Calculated properties

Task: estimate the PBEsol result for AlAg (#166) (uniaxial strain ε = -1% along [1$\bar{1}$00]).
Answer: V/N 16.2 A^3/atom

Task: estimate the PBEsol result for AlScLu$_2$O$_6$ (#87) (remark: doubtful).
Answer: hole effective mass (harmonic mean over directions) 1.343 m_e

Task: estimate the LDA result for LaB$_{12}$Pb (#123) (+2% equibiaxial strain in (001)).
Answer: DOS near E$_F$ (about ±0.4 eV) 0.102 states/eV per atom, total energy per atom referenced to zero strain 11.28 meV atom⁻¹ and average in-plane stress (tensile positive) 8.897 GPa

Q: What does PBE give for CsCl-type AuGd (under 4 GPa pressure)?
A: The a is 3.585 Å, the mass density is 12.77 g/cc, the average distance from each atom to its closest neighbor is 3.105 Å and the Au-site bond length averaged over the 8 nearest neighbours is 3.105 Å.
When AuGd (Pm-3m) at ambient pressure is measured, a = 3.593 Å (diffraction).

Task: estimate the PBE result for AlGa$_2$P$_3$ (#156) (remark: doubtful).
Answer: conduction-band effective mass 0.19 m_e

Q: What does GW (G0W0@PBE) give for wurtzite aluminium nitride (#186) (+1.2% equibiaxial strain in (0001))?
A: The theoretical bandgap is 5.69 eV.
In experiments on unstrained AlN (2H, P63mc), the band gap is 6.2 eV (300 K).

Task: estimate the r2SCAN result for hexagonal ferrous telluride (uniaxial strain ε = -1% along [0001]).
Answer: DOS near E$_F$ (about ±0.2 eV) 0.816 states/eV per atom, mean magnitude of the group velocity on the Fermi surface 3.428 10⁵ m/s, spin polarization around the Fermi energy -35.28 % and highest spin moment of any atom 2.211 Bohr magnetons
Experiment gives unstrained FeTe (P4/nmm) an ordered moment of 2 μB (for Fe, approximate, slightly off-stoichiometric).

Task: estimate the PET-OMat-S (machine-learned potential) result for Pt$_2$SnHfS$_8$ (#12).
Answer: G$_{Hill}$ 26.81 GPa, Young's modulus E in the Hill approximation 66.33 GPa, ν (Hill average) 0.237, isotropic aggregate V$_P$ 3.635 km/s, polycrystalline transverse sound velocity 2.134 km/s and Debye characteristic temperature from elastic data 250.7 K